{"compound": "zinc-blende Sn0.5Ge0.5", "method": "LAK", "mean atomic volume [Å³ per atom]": 30.7}
{"compound": "TiTaSi4", "space_group": "F222", "method": "PET-OMat-S (machine-learned potential)", "mean atomic volume [Å³ per atom]": 14.5}
{"compound": "V4Au2Sn2Si5", "space_group": "C2/m", "method": "DFT (PBE)", "net spin moment [μB/atom]": 0.01}
{"compound": "HfPt", "space_group": "Pm-3m", "system": "on the lattice of HfRu", "method": "MACE-MPA-0 (machine-learned potential)", "elastic stiffness coefficient c11 [GPa]": 231.0, "elastic stiffness coefficient c12 [GPa]": 235.9, "elastic stiffness coefficient c44 [GPa]": 78.66}
{"compound": "BaS2", "space_group": "C2/c", "method": "DFT (PBE)", "calculated electronic band gap [eV]": 1.53, "experiment": "BaS2 (C2/c): band gap = 2.72 eV (nanostructure, diffuse reflectance)"}
{"compound": "SnO2", "space_group": "P6_222", "method": "DFT (PBE)", "mean atomic volume [Å³ per atom]": 23.3, "experiment": "SnO2 (P42/mnm): volume = 11.92 Å³/atom (diffraction)"}
{"compound": "Na4Au2CTe", "space_group": "Amm2", "method": "revTPSS", "remark": "doubtful: it includes the strain energy of another functional's geometry", "E_f [eV/atom]": -0.02}
{"compound": "InS", "space_group": "P-6m2", "method": "PBE+D3(BJ)", "CBM effective mass [m₀]": 0.14, "experiment": "InS (orthorhombic, Pnnm): electron mass = 0.4 m_e"}